Relaxed structures from a DFT study of interstitial Fe in Si3N4 (P63/m)

They can include metastable forms and reference structures, such as a clean host or a free molecule. Learned potentials proposed many of the starting structures, and made any amorphous part.

A periodic cell (FeN48Si36, net moment 4 μB), relaxed in DD-RSH-CAM with forces of up to 0.12 eV/Å left:
85
Lattice="3.8028 -6.5866 5.8122 -7.6055 0 5.8122 -3.8028 -6.5866 -5.8122" pbc="T T T"
N -2.792 -8.762 -2.182
N -6.19 -6.378 -2.183
N -2.426 -4.626 -2.182
N -1.03 -10.983 -0.728
Si -3.598 -9.258 -0.729
N -5.18 -8.551 -0.731
N -8.994 -6.792 -0.728
N -1.416 -6.8 -0.73
Si -6.217 -5.431 -0.729
Si -1.593 -5.076 -0.729
N -4.814 -4.415 -0.731
N -1.383 -1.991 -0.728
Si -0.21 -10.502 0.723
N -7.604 -8.777 0.72
N -2.792 -8.761 0.723
N -0.008 -8.786 0.719
Si -6.012 -8.101 0.722
Si -8.988 -7.744 0.723
Si -1.388 -7.746 0.722
N -6.19 -6.378 0.723
N -2.427 -4.626 0.723
Si -4.008 -3.919 0.722
N -3.797 -2.203 0.719
Si -2.211 -1.521 0.723
Si -2.416 -12.02 2.176
Si -5.381 -11.645 2.169
N -3.791 -10.974 2.173
N -1.013 -11 2.175
Si -3.595 -9.258 2.176
N -5.179 -8.552 2.175
N -9.018 -6.799 2.176
N -1.415 -6.799 2.175
Si -6.218 -5.434 2.175
Si 1.364 -5.427 2.168
Si -9.199 -5.074 2.176
Si -1.596 -5.074 2.176
N -7.606 -4.406 2.173
N -4.814 -4.416 2.175
N -0.011 -4.386 2.173
Si -7.392 -2.693 2.169
Si 0.208 -2.672 2.176
N -1.377 -1.968 2.175
N -6.202 -11.159 3.633
Si -7.817 -10.486 3.637
Si -0.206 -10.506 3.629
N -7.605 -8.773 3.631
N -2.788 -8.764 3.63
N -0.009 -8.789 3.631
Si -6.012 -8.105 3.628
Si 1.581 -8.117 3.636
Si -8.993 -7.744 3.629
Si -1.385 -7.744 3.629
N -6.194 -6.379 3.629
N 1.355 -6.381 3.632
N -2.426 -4.622 3.63
Si -4.012 -3.917 3.629
N -6.56 -2.228 3.632
N -3.793 -2.203 3.631
Si -2.209 -1.516 3.629
Si -5.172 -1.162 3.636
Si -5.38 -11.652 5.086
N -3.794 -10.977 5.086
Si -3.593 -9.262 5.082
N -5.177 -8.552 5.085
N -1.415 -6.797 5.086
Si -6.223 -5.434 5.082
Si 1.371 -5.424 5.085
Si -1.592 -5.07 5.082
N -7.607 -4.402 5.086
N -4.815 -4.418 5.086
N -0.006 -4.387 5.085
Si -7.398 -2.691 5.086
N -6.231 -11.212 6.531
N -2.774 -8.779 6.533
Si -6.028 -8.113 6.531
Si -1.371 -7.753 6.531
N -6.216 -6.385 6.533
N 1.415 -6.38 6.53
N -2.42 -4.601 6.533
Si -4.009 -3.901 6.531
N -6.593 -2.174 6.531
N -5.203 -8.601 7.984
N -1.358 -6.795 7.984
N -4.843 -4.373 7.985
Fe -3.807 -6.581 8.716

A periodic cell (FeN48Si36, charge -2, net moment 2 μB), relaxed in DD-RSH-CAM with forces of up to 0.16 eV/Å left:
85
Lattice="3.8028 -6.5866 5.8122 -7.6055 0 5.8122 -3.8028 -6.5866 -5.8122" pbc="T T T"
N -2.823 -8.8 -2.172
N -6.195 -6.368 -2.189
N -2.47 -4.551 -2.185
N -4.837 -4.339 -0.759
N -1.034 -11.073 -0.7
Si -3.636 -9.272 -0.726
N -5.221 -8.581 -0.728
N -9.036 -6.81 -0.719
N -1.54 -6.808 -0.724
Si -6.204 -5.395 -0.746
Si -1.624 -5.059 -0.742
N -1.38 -1.968 -0.729
Si -0.231 -10.494 0.715
N -2.832 -8.782 0.734
N -0.045 -8.773 0.736
Si -9.033 -7.74 0.742
Si -1.438 -7.749 0.723
N -6.034 -6.353 0.651
N -2.446 -4.583 0.715
Si -4.016 -3.838 0.686
N -3.807 -2.138 0.67
Si -2.215 -1.503 0.719
N -7.618 -8.715 0.773
Si -6.02 -8.072 0.752
N -4.848 -4.218 2.101
Si -2.441 -12.002 2.181
Si -5.409 -11.672 2.185
N -3.829 -10.977 2.187
N -1.042 -10.98 2.168
Si -3.675 -9.243 2.193
N -5.242 -8.564 2.19
N -9.161 -6.804 2.188
N -1.466 -6.787 2.17
Si -6.002 -5.519 2.182
Si 1.378 -5.437 2.188
Si -9.228 -5.056 2.186
Si -1.624 -5.06 2.172
N -7.595 -4.446 2.155
N -0.023 -4.409 2.182
Si -7.411 -2.727 2.176
Si 0.182 -2.689 2.187
N -1.4 -1.968 2.178
N -6.246 -11.301 3.641
Si -0.242 -10.45 3.608
N -2.827 -8.76 3.631
N -0.036 -8.741 3.613
Si 1.577 -8.112 3.625
Si -8.944 -7.855 3.638
Si -6.151 -7.871 3.632
Si -1.438 -7.729 3.626
N 1.386 -6.384 3.647
N -5.18 -6.176 3.638
Fe -7.539 -6.058 3.626
N -2.445 -4.599 3.629
Si -4.061 -3.946 3.636
N -6.614 -2.189 3.629
N -3.818 -2.194 3.628
Si -2.242 -1.519 3.637
Si -5.203 -1.177 3.633
Si -7.825 -10.609 3.653
N -7.65 -8.961 3.662
Si -5.395 -11.669 5.093
N -3.815 -10.978 5.079
Si -3.673 -9.24 5.075
N -5.251 -8.577 5.078
N -1.466 -6.784 5.082
Si -6.004 -5.524 5.087
Si 1.345 -5.444 5.099
Si -1.634 -5.058 5.089
N -7.598 -4.445 5.098
N -0.034 -4.406 5.098
Si -7.401 -2.73 5.081
N -4.845 -4.224 5.175
N -6.249 -11.195 6.532
N -2.831 -8.756 6.527
Si -6.038 -8.118 6.523
Si -1.424 -7.745 6.527
N -6.623 -2.192 6.544
N -6.098 -6.395 6.598
N 1.383 -6.375 6.554
N -2.448 -4.609 6.556
Si -4.014 -3.838 6.593
N -5.205 -8.596 7.995
N -1.432 -6.811 7.985
N -4.828 -4.441 8.004

A periodic cell (FeN48Si36, charge -1, net moment 1 μB), relaxed in DD-RSH-CAM with forces of up to 0.25 eV/Å left:
85
Lattice="3.8028 -6.5866 5.8122 -7.6055 0 5.8122 -3.8028 -6.5866 -5.8122" pbc="T T T"
N -2.799 -8.794 -2.182
N -6.176 -6.375 -2.178
N -2.575 -4.512 -2.182
Si -1.631 -5.042 -0.816
N -1.033 -10.996 -0.723
Si -3.608 -9.271 -0.729
N -5.19 -8.571 -0.737
N -9.024 -6.802 -0.721
N -1.451 -6.811 -0.731
Si -6.224 -5.434 -0.715
N -4.885 -4.342 -0.718
N -1.391 -1.941 -0.73
Si -0.223 -10.495 0.731
N -7.607 -8.764 0.734
N -2.802 -8.771 0.724
N -0.015 -8.776 0.734
Si -6.009 -8.113 0.728
Si -9 -7.746 0.731
Si -1.401 -7.746 0.725
N -6.113 -6.386 0.718
N -2.45 -4.609 0.691
Si -4.015 -3.882 0.712
N -3.813 -2.167 0.711
Si -2.221 -1.507 0.721
N -5.207 -8.681 2.145
Si -1.612 -5.054 2.143
N -7.622 -4.374 2.087
Si -2.434 -12.019 2.182
Si -5.408 -11.662 2.189
N -3.816 -11.003 2.188
N -1.084 -10.945 2.168
Si -3.603 -9.294 2.171
N -9.05 -6.812 2.188
N -1.457 -6.78 2.166
Si -6.118 -5.457 2.203
Si 1.38 -5.427 2.17
N -0.012 -4.397 2.178
N -4.802 -4.346 2.17
Si -7.417 -2.679 2.178
Si 0.195 -2.684 2.173
N -1.387 -1.967 2.173
Si -9.241 -5.045 2.263
N -6.244 -11.239 3.647
Si -7.818 -10.523 3.639
Si -0.319 -10.412 3.63
N -7.599 -8.817 3.639
N -2.821 -8.764 3.634
N -0.055 -8.714 3.629
Si -5.966 -8.194 3.638
Si 1.561 -8.09 3.634
Si -8.995 -7.788 3.634
Si -1.442 -7.706 3.628
N -5.69 -6.525 3.638
N 1.399 -6.362 3.633
Fe -7.622 -5.805 3.628
N -2.424 -4.601 3.62
Si -4.002 -3.888 3.629
N -6.605 -2.176 3.634
N -3.803 -2.173 3.63
Si -2.213 -1.511 3.629
Si -5.202 -1.16 3.636
Si -5.413 -11.663 5.119
N -3.814 -11.009 5.079
Si -3.604 -9.298 5.102
N -5.212 -8.687 5.129
N -1.453 -6.777 5.087
Si -6.118 -5.458 5.063
Si 1.37 -5.424 5.087
Si -1.61 -5.056 5.083
N -4.795 -4.353 5.096
N -0.015 -4.396 5.098
Si -7.414 -2.677 5.089
N -7.617 -4.371 5.167
N -2.807 -8.745 6.538
Si -6.021 -8.117 6.545
Si -1.405 -7.735 6.536
N -6.139 -6.385 6.547
N 1.405 -6.371 6.54
N -2.436 -4.62 6.546
Si -4.006 -3.89 6.549
N -6.607 -2.164 6.542
N -6.269 -11.234 6.565
N -5.2 -8.547 8.01
N -1.426 -6.798 7.994
N -4.825 -4.402 7.993

A periodic cell (FeN48Si36, charge +3, net moment 3 μB), relaxed in HSE06 with forces of up to 0.13 eV/Å left:
85
Lattice="3.8028 -6.5866 5.8122 -7.6055 0 5.8122 -3.8028 -6.5866 -5.8122" pbc="T T T"
N -2.764 -8.779 -2.182
N -6.228 -6.388 -2.187
N -2.418 -4.596 -2.179
N -1.01 -10.989 -0.722
Si -3.586 -9.258 -0.731
N -5.184 -8.572 -0.739
N -9.002 -6.808 -0.729
N -1.394 -6.79 -0.724
Si -6.247 -5.446 -0.729
Si -1.58 -5.071 -0.733
N -4.835 -4.425 -0.722
N -1.371 -1.97 -0.709
Si -0.203 -10.497 0.741
N -7.609 -8.797 0.701
N -2.779 -8.758 0.72
Si -6.012 -8.118 0.718
Si -8.982 -7.751 0.734
Si -1.376 -7.741 0.726
N -6.209 -6.397 0.715
N -2.421 -4.627 0.724
Si -4.014 -4 0.723
N -3.81 -2.193 0.747
Si -2.149 -1.476 0.741
N 0.013 -8.783 0.768
Si 1.338 -5.427 2.149
Si -2.411 -12.005 2.191
Si -5.374 -11.597 2.153
N -3.797 -10.972 2.182
N -1.013 -10.992 2.191
Si -3.589 -9.248 2.167
N -5.19 -8.588 2.172
N -9.017 -6.801 2.177
N -1.369 -6.796 2.187
Si -6.236 -5.46 2.166
Si -9.214 -5.09 2.181
Si -1.587 -5.075 2.175
N -7.617 -4.417 2.179
N -4.842 -4.414 2.168
N -0.002 -4.385 2.18
Si -7.392 -2.741 2.157
Si 0.223 -2.67 2.184
N -1.357 -1.961 2.176
N -3.796 -2.207 3.512
N -6.311 -11.318 3.623
Si -0.213 -10.526 3.647
N -7.598 -8.759 3.621
N -2.795 -8.759 3.627
Si -6.002 -8.093 3.619
Si -8.99 -7.729 3.636
Si -1.41 -7.74 3.632
N -6.187 -6.379 3.624
N 1.542 -6.381 3.624
N -2.423 -4.625 3.621
Si -4.003 -3.948 3.608
N -6.652 -2.066 3.612
Si -2.185 -1.514 3.623
Si -5.149 -1.158 3.64
Si -7.836 -10.433 3.653
N -0.01 -8.787 3.726
Si 1.574 -8.137 3.665
Si -5.396 -11.67 5.102
N -3.821 -10.984 5.069
Si -3.612 -9.273 5.063
N -5.191 -8.572 5.076
N -1.404 -6.788 5.081
Si -6.221 -5.427 5.065
Si 1.389 -5.411 5.101
Si -1.581 -5.055 5.069
N -7.597 -4.383 5.067
N -4.825 -4.392 5.063
N 0.01 -4.395 5.071
Si -7.392 -2.683 5.103
N -6.231 -11.207 6.54
N -2.808 -8.764 6.53
Si -6.019 -8.095 6.515
Si -1.455 -7.714 6.517
N -6.189 -6.374 6.522
N 1.407 -6.367 6.546
N -2.423 -4.614 6.52
Si -4.004 -3.917 6.51
N -6.576 -2.189 6.54
N -5.117 -8.453 8.004
N -1.546 -6.781 7.991
N -4.756 -4.525 8
Fe -3.815 -6.572 8.729

A periodic cell (FeN48Si36, net moment 4 μB), relaxed in HSE06:
85
Lattice="3.8028 -6.5866 5.8122 -7.6055 0 5.8122 -3.8028 -6.5866 -5.8122" pbc="T T T"
N -2.786 -8.762 -2.183
N -6.193 -6.381 -2.181
N -2.429 -4.62 -2.182
N -1.038 -10.986 -0.724
Si -3.593 -9.257 -0.73
N -5.177 -8.554 -0.733
N -8.992 -6.784 -0.723
N -1.414 -6.796 -0.731
Si -6.218 -5.436 -0.728
Si -1.596 -5.073 -0.73
N -4.817 -4.415 -0.734
N -1.377 -1.996 -0.724
Si -0.215 -10.502 0.725
N -7.603 -8.775 0.72
N -2.789 -8.761 0.724
N -0.009 -8.786 0.719
Si -6.009 -8.106 0.72
Si -8.986 -7.74 0.724
Si -1.386 -7.742 0.722
N -6.191 -6.383 0.725
N -2.429 -4.624 0.723
Si -4.013 -3.92 0.721
N -3.796 -2.206 0.719
Si -2.209 -1.525 0.725
Si -2.423 -12.024 2.176
Si -5.389 -11.642 2.169
N -3.797 -10.974 2.173
N -1.021 -11.003 2.176
Si -3.59 -9.258 2.178
N -5.177 -8.557 2.174
N -9.017 -6.793 2.176
N -1.412 -6.793 2.173
Si -6.222 -5.436 2.177
Si 1.366 -5.438 2.168
Si -9.2 -5.067 2.177
Si -1.597 -5.069 2.178
N -7.605 -4.4 2.173
N -4.82 -4.415 2.174
N -0.007 -4.391 2.173
Si -7.384 -2.688 2.169
Si 0.213 -2.676 2.177
N -1.372 -1.972 2.176
N -6.2 -11.15 3.636
Si -7.825 -10.496 3.637
Si -0.211 -10.502 3.626
N -7.608 -8.781 3.631
N -2.782 -8.76 3.63
N -0.001 -8.786 3.63
Si -6.013 -8.113 3.628
Si 1.593 -8.118 3.637
Si -8.989 -7.741 3.628
Si -1.378 -7.74 3.627
N -6.195 -6.387 3.627
N 1.346 -6.384 3.635
N -2.432 -4.617 3.63
Si -4.019 -3.912 3.628
N -6.554 -2.232 3.636
N -3.799 -2.197 3.63
Si -2.209 -1.519 3.627
Si -5.175 -1.151 3.638
Si -5.381 -11.643 5.089
N -3.791 -10.977 5.087
Si -3.588 -9.261 5.081
N -5.172 -8.553 5.083
N -1.417 -6.793 5.083
Si -6.225 -5.439 5.078
Si 1.365 -5.429 5.089
Si -1.595 -5.066 5.08
N -7.608 -4.405 5.087
N -4.819 -4.421 5.083
N -0.008 -4.385 5.086
Si -7.39 -2.694 5.089
N -6.236 -11.21 6.534
N -2.767 -8.776 6.531
Si -6.025 -8.12 6.527
Si -1.365 -7.747 6.528
N -6.216 -6.392 6.529
N 1.416 -6.384 6.533
N -2.425 -4.598 6.531
Si -4.017 -3.899 6.527
N -6.589 -2.172 6.534
N -5.2 -8.604 7.98
N -1.357 -6.792 7.982
N -4.848 -4.372 7.981
Fe -3.804 -6.586 8.721

A periodic cell (FeN48Si36, net moment 2 μB), relaxed in DD-RSH-CAM:
85
Lattice="3.8028 -6.5866 5.8122 -7.6055 0 5.8122 -3.8028 -6.5866 -5.8122" pbc="T T T"
N -2.789 -8.76 -2.185
N -6.19 -6.381 -2.185
N -2.429 -4.624 -2.185
N -1.035 -10.955 -0.718
Si -3.591 -9.264 -0.731
N -5.175 -8.555 -0.73
N -8.967 -6.803 -0.717
N -1.414 -6.794 -0.729
Si -6.225 -5.434 -0.73
Si -1.592 -5.068 -0.73
N -4.819 -4.417 -0.73
N -1.405 -2.009 -0.718
Si -0.207 -10.492 0.731
N -7.604 -8.792 0.729
N -2.786 -8.76 0.722
N 0.006 -8.779 0.729
Si -6.014 -8.11 0.722
Si -8.981 -7.751 0.73
Si -1.38 -7.743 0.723
N -6.191 -6.384 0.722
N -2.431 -4.622 0.722
Si -4.015 -3.914 0.723
N -3.81 -2.195 0.729
Si -2.22 -1.523 0.73
Si -2.411 -12.018 2.176
Si -5.381 -11.64 2.163
N -3.792 -10.978 2.173
N -1.012 -10.998 2.18
Si -3.592 -9.26 2.172
N -5.176 -8.553 2.177
N -9.018 -6.802 2.179
N -1.416 -6.795 2.177
Si -6.222 -5.435 2.172
Si 1.361 -5.431 2.162
Si -9.201 -5.079 2.176
Si -1.594 -5.07 2.172
N -7.61 -4.403 2.172
N -4.817 -4.418 2.177
N -0.006 -4.385 2.172
Si -7.388 -2.696 2.163
Si 0.203 -2.669 2.176
N -1.38 -1.967 2.179
N -6.222 -11.193 3.625
Si -7.821 -10.487 3.644
Si -0.209 -10.502 3.633
N -7.602 -8.778 3.632
N -2.79 -8.765 3.626
N -0.007 -8.784 3.632
Si -6.011 -8.101 3.628
Si 1.582 -8.12 3.643
Si -8.989 -7.744 3.633
Si -1.389 -7.745 3.628
N -6.194 -6.378 3.625
N 1.394 -6.381 3.624
N -2.424 -4.622 3.626
Si -4.008 -3.921 3.629
N -6.581 -2.191 3.625
N -3.799 -2.204 3.632
Si -2.211 -1.52 3.633
Si -5.169 -1.159 3.644
Si -5.393 -11.67 5.087
N -3.808 -10.985 5.077
Si -3.595 -9.272 5.075
N -5.176 -8.552 5.083
N -1.416 -6.796 5.083
Si -6.23 -5.427 5.074
Si 1.393 -5.425 5.087
Si -1.582 -5.067 5.074
N -7.607 -4.386 5.077
N -4.816 -4.419 5.084
N 0.007 -4.395 5.076
Si -7.408 -2.671 5.087
N -6.232 -11.211 6.534
N -2.769 -8.807 6.524
Si -6.015 -8.094 6.53
Si -1.393 -7.752 6.53
N -6.243 -6.375 6.522
N 1.415 -6.381 6.534
N -2.397 -4.583 6.524
Si -4 -3.921 6.53
N -6.591 -2.174 6.534
N -5.18 -8.563 7.991
N -1.404 -6.794 7.992
N -4.823 -4.411 7.992
Fe -3.805 -6.585 8.711

A periodic cell (FeN48Si36, charge -4), relaxed in DD-RSH-CAM with forces of up to 0.23 eV/Å left:
85
Lattice="3.8028 -6.5866 5.8122 -7.6055 0 5.8122 -3.8028 -6.5866 -5.8122" pbc="T T T"
N -2.77 -8.81 -2.197
N -6.164 -6.387 -2.169
Si -3.979 -3.94 -2.153
N -2.403 -4.669 -2.138
Si -3.574 -9.291 -0.738
N -5.103 -8.514 -0.734
N -1.41 -6.867 -0.739
N -9.143 -6.709 -0.697
Si -6.159 -5.465 -0.72
Si -1.574 -5.144 -0.708
N -4.767 -4.432 -0.716
N -1.381 -1.995 -0.728
N -1.009 -10.941 -0.549
Si -8.997 -7.757 0.649
N -7.607 -8.775 0.679
N -2.772 -8.798 0.732
Si -6.006 -8.151 0.698
Si -1.356 -7.815 0.717
N -6.166 -6.418 0.718
N -2.437 -4.701 0.714
Si -3.989 -3.926 0.734
N -3.762 -2.225 0.708
Si -2.188 -1.516 0.738
Si -0.179 -10.529 0.84
N 0.034 -8.825 0.757
Si 1.277 -5.413 2.048
N -4.802 -4.461 2.14
Si -2.511 -12.02 2.199
N -3.871 -10.996 2.161
Si -3.608 -9.329 2.177
N -5.152 -8.541 2.161
N -9.008 -6.852 2.176
N -1.372 -6.869 2.164
Si -6.186 -5.483 2.172
Si -1.63 -5.157 2.166
Si -9.162 -5.132 2.244
N -7.577 -4.448 2.227
N -0.105 -4.417 2.167
Si -7.372 -2.731 2.193
Si 0.232 -2.717 2.151
N -1.307 -1.927 2.157
N -1.025 -11.027 2.256
N -2.766 -8.795 3.634
N 0.045 -8.805 3.628
Si -5.991 -8.196 3.639
Si 1.638 -8.088 3.622
Si -8.955 -7.832 3.608
Si -1.359 -7.786 3.645
N -6.2 -6.442 3.608
N 1.484 -6.351 3.58
N -2.447 -4.816 3.587
Si -3.958 -3.914 3.584
N -6.617 -2.25 3.644
N -3.646 -2.329 3.599
Si -2.227 -1.557 3.62
N -7.585 -8.842 3.658
Si -7.597 -10.626 3.799
N -5.872 -10.747 3.935
Si -1.55 -5.106 5.026
N -4.808 -4.475 4.964
N 0.045 -4.421 5.023
Si -3.54 -9.261 5.118
N -5.083 -8.468 5.12
N -1.354 -6.844 5.095
Si -6.192 -5.467 5.05
Si 1.463 -5.407 5.084
N -7.605 -4.448 5.094
Si -7.404 -2.731 5.075
Si -5.273 -11.579 5.227
N -3.664 -10.975 5.239
N -2.374 -4.473 6.342
Si -4.027 -3.93 6.433
Si -6.002 -8.13 6.53
N -6.326 -6.455 6.471
N 1.42 -6.384 6.534
N -6.612 -2.176 6.498
N -2.735 -8.78 6.576
Si -1.323 -7.737 6.62
N -6.172 -11.165 6.677
N -5.158 -4.306 7.577
N -5.157 -8.576 7.975
N -1.366 -6.76 7.98
Si -1.965 -5.051 8.003
Fe -4.115 -5.757 8.557
Si -2.458 -7.085 9.391
